Simulation summary

LiMnCrO4 (lithium manganese chromium oxide) in #74 by DFT-r2SCAN → mean atomic volume 10 Å³ per atom
TlSnSbO6 in #113 by r²SCAN+rVV10 → crystal density 7.95 g/cc, E_coh 4.36 eV atom⁻¹
YNi2In intermetallic in #51 by DFT-r2SCAN → crystal density 7.56 g/cc, E_hull (compound itself excluded from the hull) -12 meV per atom, E_coh 4.42 eV atom⁻¹, Fermi-level density of states 0.69 per eV per atom
NaCaPt2Cd intermetallic in #59 by DFT-r2SCAN → E_hull (compound itself excluded from the hull) 24 meV per atom
Zn2Ni3FeO8 in C2/m by DFT-r2SCAN → crystal density 5.82 g/cc, E_hull (compound itself excluded from the hull) 20 meV per atom, E_coh 4.52 eV atom⁻¹, Fermi-level density of states 0.15 per eV per atom
Ni4MnO8 in P1 by r²SCAN+U → mean atomic volume 10 Å³ per atom
Nb5VN10 (niobium vanadium nitride) in #8 by DFT-r2SCAN → ΔH_f -1.0 eV atom⁻¹
Rh2Ir2Pt2Al7 in R-3m by DFT-r2SCAN → ΔH_f -1.1 eV atom⁻¹
PaPtSi (protactinium platinum silicide) in #187 by DFT-r2SCAN → net magnetization 0.0 μB/atom
CsRbNa4O3 in I4mm by DFT-r2SCAN → mean atomic volume 18 Å³ per atom
Th3Pt3Sb4 (thorium platinum antimonide) in #156 by r²SCAN+rVV10 → net magnetization 0.0 μB/atom
Cr2TaWO8 in Cmmm by DFT-r2SCAN → net magnetization 0.0 μB/atom
LaAuGe in P63mc by DFT-r2SCAN → mean atomic volume 24 Å³ per atom [measured: volume 23.45 Å³/atom (diffraction)]
manganese(III) oxide in #9, element: Mn by PBEsol+U+V → mean U_LR 7.66 eV, mean extended Hubbard parameter V for metal–ligand pairs (linear response) 1.15 eV, d-projected weight at the valence-band maximum (VBM) within PBEsol+U+V 19 %
KNa2BP2 in I4/mmm by DFT-r2SCAN → mean atomic volume 26 Å³ per atom
Eu2MgCl6 (europium magnesium chloride) in #147 by DFT-r2SCAN → theoretical minimum vertical gap between the valence and conduction bands 1.90 eV
LiFe2F6 in P3, transition: Curie by r²SCAN+U fit to orders, Monte Carlo → Curie point from a fit to magnetic orderings 66 K
NaTi6Cl16 (sodium titanium chloride) in #164, double counting: following, kelvin: 600 by PBEsol+DMFT at 600 K, paramagnetic → energy gap from paramagnetic DMFT 0.0 eV, mass enhancement m*/m from DFT+DMFT 3.0, γ_DMFT per f.u. 193.1 mJ/(mol K²), DMFT long-time local moment along one axis in the paramagnetic state, maximum over sites 1.0 μ_B, max. local √⟨m_z²⟩ (DMFT) 1.66 μ_B
KLaTe4 in P4/nbm by r²SCAN+rVV10 → ΔH_f -1.2 eV atom⁻¹
MgHfP2 (magnesium hafnium phosphide) in #166 by DFT-HSE06 → ΔH_f -1.0 eV atom⁻¹
NpAu2Ge2 (neptunium gold germanide) in #139 by DFT-r2SCAN → ΔH_f -0.4 eV atom⁻¹
CoAuO2 (cobalt gold oxide) in #166 by r²SCAN+rVV10 → net magnetization 0.0 μB/atom
CsPbSb (cesium lead antimonide) in #44 by r²SCAN+rVV10 → Debye average elastic wave velocity (v_m) 1.30 km/s, fastest elastic wave speed in any crystal direction 2.18 km/s, speed of the slowest acoustic mode in its slowest direction 1.01 km/s, Z_ac (polycrystalline) 12.6 MRayl, Cahill minimum thermal conductivity κ_min at 300 K 0.20 W m-1 K-1
Li4TeO5 in I4/m by DFT-r2SCAN → net magnetization 0.0 μB/atom